Computed values

Compound	Symmetry	measured	Functional	Result
Mg2SnSiN4	I-4	-	DFT-PBEsol	hole mass (harmonic mean over directions) 1.062 m_e; shear modulus (Hill average) 76.63 GPa; Young's modulus (Hill average) 196.8 GPa; elastic constant C11 226.7 GPa; elastic constant C12 103.3 GPa
NbPb$_{2}$ScO$_{6}$	Pmm2, No. 25	NbPb2ScO6 (alloy, Pm-3m): band gap = 3.2 eV (optical absorption edge)	DFT-HSE06	calculated smallest direct gap 3.489 eV